First-principles data

r²SCAN run on monoclinic PtGaAlO5 in #13 finished: mean atomic volume = 10 Å³/atom
r²SCAN run on tetragonal MnTiN in #129 finished: mean atomic volume = 11 Å³/atom
r²SCAN run on orthorhombic CuMgAuO2 in #66 finished: mean atomic volume = 18 Å³/atom
HSE06 run on orthorhombic Fe2GeO5 in #26 finished: mean atomic volume = 16 Å³/atom
HSE06 run on tetragonal Li13Mn4(PO4)3P4 in #121 finished: mean atomic volume = 12 Å³/atom
PBEsol run on monoclinic MoTc2B2 in #12 finished: mean atomic volume = 11 Å³/atom
r2SCAN+U run on orthorhombic Cu3Be2O5 in #47 finished: mean atomic volume = 9 Å³/atom
r2SCAN+U run on orthorhombic BaNiO2 in #63 finished: mean atomic volume = 16 Å³/atom [observed: volume = 15.58 Å³/atom (diffraction)]